{"formula": "orthorhombic Sr3Pd2Au", "sg": "Cmmm", "xc": "DFT (r2SCAN)", "Im ε_inter at ħω = 0.5 eV": 8.7, "Im ε_inter at ħω = 0.75 eV": 17, "Im ε_inter at ħω = 1 eV": 14, "Im ε_inter at ħω = 1.25 eV": 19, "Im ε_inter at ħω = 1.5 eV": 21, "Im ε_inter at ħω = 2 eV": 14}
{"formula": "Rb4SrCd3F12", "sg": "Im-3m", "xc": "DFT (r2SCAN)", "ΔEf [eV atom⁻¹]": -2.93}
{"formula": "monoclinic K3YU2Te6", "sg": "C2/m", "xc": "r2SCAN+rVV10", "calculated band gap Eg [eV]": 0.32}
{"formula": "orthorhombic FePt", "sg": "Pmma", "xc": "DFT (r2SCAN)", "magnetization M [μB/atom]": 1.81, "observed": "FePt (P4/mmm): saturation moment per atom 1.7 μB (magnetization)"}
{"formula": "monoclinic K2BiHgO4", "sg": "C2", "xc": "DFT (r2SCAN)", "mh at 8° to the (001) plane normal [m_e]": 1.7, "hole mass 8° off the a-axis [m_e]": 10, "effective mass of holes in the b direction [m_e]": 11}
{"formula": "hexagonal Hf2SnP", "sg": "P63/mmc", "xc": "DFT (r2SCAN)", "bare intraband plasma frequency ħω_p [eV]": 4.26, "minimum Drude plasma frequency over polarization directions [eV]": 4.08, "energy of the lowest-lying plasmon [eV]": 17.86, "αs (opaque sample) [%]": 46, "fraction of daylight transmitted by a 10-nm-thick film [%]": 25, "width of the energy range where the principal components of Re ε differ in sign [eV]": 0.00}
{"formula": "cubic SrZrF6", "sg": "Fm-3m", "xc": "DFT (r2SCAN)", "V/N [Å³ per atom]": 21.8}
{"formula": "triclinic Br2F5", "sg": "P-1", "xc": "r2SCAN+rVV10", "V/N [Å³ per atom]": 16.8}
{"formula": "rhombohedral PtCu2Sn4", "sg": "R-3m", "xc": "DFT (r2SCAN)", "plasma frequency [eV]": 6.69, "rms Fermi velocity ⟨v_F²⟩^(1/2) [×10⁵ m/s]": 10.0, "interconnect figure of merit ρλ [×10⁻¹⁶ Ω m²]": 11.5, "plasma frequency along the direction where it is lowest [eV]": 6.36, "largest principal plasma frequency [eV]": 6.85, "best-axis ρλ [×10⁻¹⁶ Ω m²]": 10.9}
{"formula": "SrIr2P2", "sg": "C2/c", "xc": "DFT (r2SCAN)", "Ir–P nearest-neighbor distance [Å]": 2.27, "Sr–P nearest-neighbor distance [Å]": 3.11}
{"formula": "Y3As2Te", "sg": "P-3m1", "xc": "r2SCAN+rVV10", "maximum ρλ over the transport axes [×10⁻¹⁶ Ω m²]": 74.6}
{"formula": "K2HAsO4·6H2O", "sg": "Cc", "xc": "DFT (r2SCAN)", "occupation n_3p per K atom": 6.0, "occupied K 3p band centre relative to the VBM [eV]": -10.52, "occupation n_1s per H atom": 0.4, "occupied H 1s band centre relative to the VBM [eV]": -6.07, "occupation n_4s per As atom": 0.5, "occupied As 4s band centre relative to the VBM [eV]": -7.91}
{"formula": "cubic AgAuZnAl", "sg": "F-43m", "xc": "DFT (r2SCAN)", "bare intraband plasma frequency ħω_p [eV]": 8.34, "energy of the lowest-lying plasmon [eV]": 11.84, "plasmonic quality factor −ε1/ε2 at 633 nm": 0.39, "αs (opaque sample) [%]": 27, "fraction of daylight transmitted by a 10-nm-thick film [%]": 17, "mean imaginary part of the interband dielectric function from 800 to 2500 nm": 8.9}
{"formula": "monoclinic ZnSn3(P2O7)2", "sg": "P21/c", "xc": "r2SCAN + spin-orbit coupling", "spin splitting of the valence band [meV]": 0.00, "α (VB spin splitting) [eV Å]": 0.00, "CB spin splitting [meV]": 0.00, "spin-splitting strength α in the conduction band [eV Å]": 0.00}
{"formula": "hexagonal Ba3Sc2TeO9", "sg": "P63mc", "xc": "DFT (r2SCAN)", "incompressibility [GPa]": 114}
{"formula": "hexagonal HfAu2Zn3", "sg": "P6/mmm", "xc": "DFT (r2SCAN)", "shortest Zn–Zn bond length [Å]": 2.55, "Au–Zn nearest-neighbor distance [Å]": 2.66, "Hf–Au nearest-neighbor distance [Å]": 2.94}
{"formula": "C13H22O", "sg": "P-1", "xc": "r2SCAN+rVV10", "O-site Vzz [×10²¹ V/m²]": -13.8, "EFG asymmetry (O)": 0.32, "absolute value of the nuclear quadrupole coupling constant of oxygen [MHz]": 8.55, "highest zero-field quadrupole resonance frequency of the O nuclei [MHz]": 2.52}
{"formula": "monoclinic La4Rh2Sn", "sg": "Cc", "xc": "DFT (r2SCAN)", "density of states at the Fermi energy including spin-orbit interaction [per eV per atom]": 0.68}
{"formula": "triclinic C16H10Cl4O6Zn", "sg": "P-1", "xc": "r2SCAN+rVV10 shifted to the HSE06 gap", "zero-frequency electronic refractive index": 1.76, "ε∞": 3.09, "index of refraction n for 589 nm light": 1.80, "zero-frequency electronic birefringence Δn(0)": 0.187, "double refraction for 589 nm light": 0.208, "Abbe number (νd)": 26}
{"formula": "Ag2AmBr8", "sg": "C2/m", "xc": "hybrid DFT (HSE06)", "calculated band gap Eg [eV]": 0.83}
{"formula": "trigonal KScGeCl6", "sg": "P-31c", "xc": "r2SCAN+rVV10", "avg. Bader vol. (K) [Å³]": 21.5, "avg. Bader vol. (Sc) [Å³]": 9.7, "avg. Bader vol. (Ge) [Å³]": 16.1, "avg. Bader vol. (Cl) [Å³]": 33.6}
{"formula": "C14H17N3O4", "sg": "P-1", "xc": "r2SCAN+rVV10", "calculated smallest direct band-gap energy Eg,dir [eV]": 3.11}
{"formula": "bcc Fe", "sg": "Im-3m", "xc": "DFT (r2SCAN)", "incompressibility [GPa]": 174, "observed": "bulk modulus 168 GPa (bcc)"}
{"formula": "rhombohedral KLiBe2Cl6", "sg": "R-3", "xc": "r2SCAN+rVV10", "mn* parallel to the (001) plane [m_e]": 0.50, "me* along c [m_e]": 0.45}
{"formula": "monoclinic KCuVCl6", "sg": "C2", "xc": "r2SCAN+U+rVV10", "saturation magnetic polarisation Js [T]": 0.051}
{"formula": "cubic HfMoCr4", "sg": "F-43m", "xc": "DFT (r2SCAN)", "Im ε_inter at ħω = 0.5 eV": 53, "Im ε_inter at ħω = 0.75 eV": 34, "Im ε_inter at ħω = 1 eV": 29, "Im ε_inter at ħω = 1.25 eV": 35, "Im ε_inter at ħω = 1.5 eV": 38, "Im ε_inter at ħω = 2 eV": 48}
{"formula": "La2Pd6As", "sg": "R-3m", "xc": "DFT (r2SCAN)", "reflectance at a wavelength of 450 nm [%]": 45, "reflectance at a wavelength of 550 nm [%]": 49, "reflectance at a wavelength of 633 nm [%]": 48, "reflectance at a wavelength of 650 nm [%]": 48}
{"formula": "orthorhombic GdPS", "sg": "Pnma", "xc": "DFT (r2SCAN)", "magnetization M [μB/atom]": 0.00}
{"formula": "monoclinic Be(NH3)2F2", "sg": "P21/c", "xc": "r2SCAN+rVV10", "effective mass of holes in the b direction [m_e]": 1.7, "mh* (2° from a*) [m_e]": 9.1, "hole band mass in a direction inclined at 2° to [001] [m_e]": 39}
{"formula": "orthorhombic Sc2Rh2Zn", "sg": "Immm", "xc": "DFT (r2SCAN)", "maximum ρλ over the transport axes [×10⁻¹⁶ Ω m²]": 20.9}
{"formula": "CaNb2O6", "sg": "C2/m", "xc": "DFT (r2SCAN)", "mh* (7° from a*) [m_e]": 1.0, "hole band mass in a direction inclined at 7° to [001] [m_e]": 1.8, "effective mass of holes in the b direction [m_e]": 20}
{"formula": "monoclinic RbPbCuCl4", "sg": "P21/m", "xc": "r2SCAN+rVV10", "occupied Cu 3d band centre relative to the VBM [eV]": -0.76, "occupation n_3p per Cl atom": 5.6, "occupied Cl 3p band centre relative to the VBM [eV]": -3.32}